First-principles data

According to HSEsol, a two-dimensional crystal of HfSe$_2$TaTe$_2$ (space group P2/m, No. 10) (1L nanosheet) has a computed band gap E$_g$ of 0.00 eV.
At the DFT (PBEsol) level, CoNiInSb (space group Pmma) shows a computed band gap E$_g$ of 0.00 eV.
At the BLYP level, the (100) surface of Mo3CrC4 (space group Imm2) (4.3 Å film) (remark: doubtful: it includes the strain energy of another functional's geometry) shows a surface formation energy of 2.79 J/m^2.
According to DFT-LDA, AgAlO2 (space group Pna21) has a computed widest band gap in the vicinity of the Fermi level of 0.742 eV and a computed HOMO-LUMO gap of 0.742 eV. Measurements on AgAlO2 (Pna21) find a band gap of 2.83 eV.
At the DFT (PBEsol) level, Ag$_7$Al$_3$ (space group P$\bar{1}$, No. 2) shows a mean density of states in a window of roughly ±0.4 eV centred on E$_F$ of 0.261 states/eV per atom.
At the r2SCAN meta-GGA level, a Co-on-Cu substitution in CuHfScSe$_4$ (space group Imma, No. 74) (substitution level 1/4) shows a unit-cell parameter a of 7.678 Å, a lattice parameter b of 7.734 Å, a lattice parameter c of 10.90 Å, an average nearest-neighbor distance at the 4-coordinate dopant site of 2.422 Å and a relative change in mean atomic volume of 0.071 %.
At the v2-sregTM level, a (10$\bar{1}$0) surface slab of AuPt$_2$Y$_3$Zn$_3$ (ca. 13 Å thick, outermost yttrium exchanged for lanthanum) shows a mean density of states in a window of roughly ±0.2 eV centred on E$_F$ of 0.739 states/eV per atom.
At the rev-vdW-DF2 level, Cs2TaBr6 (space group Fm-3m) (remark: doubtful: it includes the strain energy of another functional's geometry) shows a heat of formation of -1.64 eV atom⁻¹.
At the DFT (PBEsol) level, CrMo$_2$N$_4$V (space group P3m1, No. 156) shows a mean density of states in a window of roughly ±0.2 eV centred on E$_F$ of 0.414 states/eV per atom, an arithmetic mean of the Voigt and Reuss shear moduli of 255.0 GPa, an E$_{Hill}$ of 622.9 GPa, a second-order elastic constant C$_{11}$ of 661.1 GPa, a second-order elastic constant C$_{12}$ of 185.7 GPa and a second-order elastic constant C$_{13}$ of 213.4 GPa.
According to N12, GaHfTa (space group Ima2, No. 46) has a computed band gap E$_g$ of 0.00 eV.
At the HISS level, the (11$\bar{2}$0) FeIO$_6$Sr surface (space group P312, No. 149) (slab thickness = 10.4 Å) (remark: not the ground state) shows an electron affinity of 5.07 eV.
According to HISS, CoRu$_3$Si$_5$W (space group P4mm, No. 99) has a mean density of states in a window of roughly ±0.2 eV centred on E$_F$ of 0.361 states/eV per atom.
At the DFT (PBEsol) level, AlCuPtZr (space group F$\bar{4}$3m, No. 216) shows a mean density of states in a window of roughly ±0.4 eV centred on E$_F$ of 0.390 states/eV per atom.
At the HSE12s level, the (1 0 1) PdRhTi$_4$ surface (space group P4/mmm, No. 123) (slab thickness = 11.6 Å) (remark: doubtful: it includes the strain energy of another functional's geometry) shows a surface formation energy of 2.38 J/m^2.
According to DFT (PBEsol), the (001) surface of Ba2Cu4Zn5 (space group C2/m) (18.7 Å film) has a surface formation energy of 0.84 J/m^2.
According to HSE06 hybrid DFT, a Sn-on-Y substitution in hexagonal yttrium disilicide (substitution level 1/8) has a mean density of states in a window of roughly ±0.4 eV centred on E$_F$ of 0.436 states/eV per atom.
At the DFT (PBEsol) level, Ca$_2$CuNiSn$_4$ (space group Amm2, No. 38) shows a lowest zone-centre optic mode frequency (negative when imaginary) of 26.19 1/cm.
At the MACE-MPA-0 (machine-learned potential) level, TiNb3 (space group Fm-3m) shows a cell volume per atom of 18.0 Å3/atom.
At the r2SCAN meta-GGA level, the (0 1 0) Co$_7$Ga$_3$ surface (space group C2/m, No. 12) (slab thickness = 8.1 Å) shows a net magnetization of 1.12 μB per atom.
According to DFT (PBEsol), the (11$\bar{2}$0) AgAlCo$_2$ surface (space group P$\bar{6}$m2, No. 187) (slab thickness = 8.0 Å) has a net magnetization of 0.55 μB per atom.
At the DFT (PBEsol) level, the (1 1 0) Al$_2$Ru$_3$Ta surface (space group P4/mmm, No. 123) (slab thickness = 8.7 Å) shows a surface formation energy of 2.67 J/m^2.
At the r2SCAN meta-GGA level, the (0 0 1) Cl$_4$Cu$_2$KLi surface (space group I222, No. 23) (slab thickness = 8.0 Å) shows an electron affinity of 2.57 eV.
At the DFT (PBEsol) level, the (1 1 0) CoRhTaZn surface (space group F$\bar{4}$3m, No. 216) (slab thickness = 4.2 Å) shows an average nearest-neighbour interatomic distance of 2.427 Å, a film thickness measured between the outermost atomic centers of 2.499 Å and a shortest nearest-neighbor distance of 2.339 Å.
At the SCAN level, Hf$_4$Ni$_9$Ti$_5$ (space group P31m, No. 157) (remark: doubtful: it includes the strain energy of another functional's geometry) shows an excess enthalpy over a mechanical mixture of P31m NiTi and P31m NiHf of -6.116 meV atom⁻¹.